Simulation summary

ilmenite-type O3SnZn (R-3) | HSE06, on the structure from r2SCANh | electronic permittivity in HSE06 3.96
HgMgSe2 (I-42d), bands: hse06, direction: fastest, kelvin: 300, field: 100, length: 50 | ensemble Monte Carlo (on r2SCAN's valleys corrected by HSE06) | maximum drift velocity of electrons 1.58 10⁷ cm/s | field at which electrons reach 90% of their maximum velocity 32 kV/cm | field at the electrons' peak velocity 41 kV/cm | fall of the electrons' velocity between the field of its maximum and twice that field 34 % | drift velocity of electrons at 100 kV/cm 0.90 10⁷ cm/s | mean energy of electrons at 100 kV/cm 1.019 eV
ZrGeTe (P4/nmm) | r2SCAN+rVV10 | formation energy -0.92 eV per atom
MgSe3Zn2 (Cc) | HSEsol | static dielectric constant 8.2
BaGe2Pd (Cmcm) | DFT (r2SCAN) | density 6.86 g/cm³ | energy above competing phases 39 meV/atom | cohesive energy 4.12 eV/atom | states at Fermi level 0.57 per eV per atom
Te2Se (P63mc) | G0W0@r2SCAN | theoretical band gap by G0W0 to which the spectrum is moved 0.72 eV | theoretical band gap by G0W0 0.72 eV
Bi3In3La2(1 1 2) (Pmmm) | r2SCAN+rVV10 | work function 3.77 eV
low-temperature GeS2 (Fdd2) | r2SCAN+rVV10 | volume 25.3 Å³ per atom [experiment: volume 24.82 Å³/atom (diffraction)]
As4GeMg2Si (I-4) | DFT (r2SCAN) | formation energy -0.39 eV per atom
Al2MgTe4 (I-4), temperature: 300, carriers: electrons, doping: 19 | r2SCAN's bands with HSE06's correction to the gap (with spin-orbit coupling) | theoretical band gap with spin-orbit coupling 2.69 eV
SrBiO2Cl (Cmcm) | AMSET without the carriers' screening of phonons (r2SCAN's bands fitted to HSE06's, with spin-orbit coupling) | mobility of electrons at 900 K by AMSET 1 cm²/(V s) | peak power factor with electrons at 900 K by AMSET 3.9 μW/(cm K²) | Seebeck coefficient with 10¹⁹ electrons per cm³ at 900 K by AMSET -537 μV/K | peak figure of merit with electrons at 900 K for an assumed lattice 0.30 | mobility of electrons at 900 K by AMSET along the second-best axis 1 cm²/(V s) | rate at which polar phonons scatter electrons in the pure crystal at 900 K 1022.1 per ps
PSbSc2 (P6_3/mmc) | r2SCAN+rVV10 | volume 21.8 Å³ per atom
B2Fe (Pnma) | DFT (r2SCAN) | density 6.06 g/cm³ | energy above competing phases 40 meV/atom | cohesive energy 5.82 eV/atom
Na4PbO4 (P-1), (011) surface | DFT (r2SCAN) | surface energy 0.56 J/m²
Mn2Pd3 (I4/mmm) | revTPSS | largest atomic moment 3.75 μB | magnetisation 0.00 T | size of the spin polarisation at Fermi level 0.00 % | lead of parallel spins over the best other order -261 meV per magnetic atom [experiment: Mn2Pd3 (phase not stated): ordered moment 4.1 μB (for Mn, neutron diffraction)]
Al2S3 (R-3c) | DFT (r2SCAN) | lattice thermal conductivity in its best direction at 300 K by the Boltzmann equation in r2SCAN 12.80 W/(m K)
AuIn3O6 (C2/m) | r2SCAN+rVV10 | net magnetic moment 0.00 μB per atom
FeMn2O6Ta (R3) | DFT (r2SCAN) | formation energy -2.29 eV per atom
BaCu2GeS4 (P3_121) | hybrid DFT (HSE06) | theoretical band gap 2.37 eV [experiment: band gap 2.49 eV (UV-vis diffuse reflectance)]
AgTe3(2 1 1) (Im-3m) | DFT (r2SCAN) | work function 4.80 eV
Pt2In3 (P-3m1) | r2SCAN+rVV10, from the Fermi surface | mean plasma frequency 5.44 eV
MgZn3Te4 (I-42m) | DFT (r2SCAN) | electron-phonon coupling λ with 0.1 holes per atom in r2SCAN 0.31 | logarithmic mean energy of the phonons that couple with 0.1 holes per atom in r2SCAN 8.3 meV | superconducting temperature by anisotropic theory with 0.1 holes per atom in r2SCAN 0.0 K | superconducting temperature with 0.1 holes per atom in r2SCAN 0.0 K
GdCo4B4 (P42/nmc) | DFT (r2SCAN) | largest atomic moment 6.95 μB | magnetisation 1.28 T | size of the spin polarisation at Fermi level 63 % | lead of parallel spins over the best other order 12 meV per magnetic atom
Mn6Ga2C (P4/mmm) | DFT (r2SCAN) | volume 13.3 Å³ per atom
NbO (Pm-3m) | DFT (r2SCAN) | root-mean-square Fermi velocity 6.18 10⁵ m/s | plasma frequency along a 5.25 eV | plasma frequency along b 5.25 eV | plasma frequency along c 5.25 eV
Zn2GeSiP4 (I-4) | r2SCANh, of the electrons alone, at long wavelengths | birefringence 0.021 | refractive index 3.058
TaSe4 (P4/mcc) | r2SCAN+rVV10 | bulk modulus 60 GPa
Bi2Ge2Y5 (Cmce) | r2SCAN+rVV10 | formation energy -1.05 eV per atom
AuCu3-type Sn3Y(1 1 0) (Pm-3m) | DFT (r2SCAN) | surface energy 0.50 J/m²
MnNiO6Sc2 (P2_1/c) | r2SCAN+U | formation energy -2.78 eV per atom
Ba2NiWO6 (Fm-3m) | r2SCAN+U | formation energy -2.62 eV per atom
CsRb2Au7 (Amm2) | DFT (r2SCAN) | ratio of the second-greatest to the greatest of the three principal plasma energies 0.60 | share of sunlight that a flat surface absorbs 57 % | transmittance of daylight through a film 10 nm thick 43 % | plasmonic quality −ε1/ε2 at 633 nm 0.00 | reflectance at 633 nm 32 % | contrast of the reflectance between polarisations at 633 nm 25 points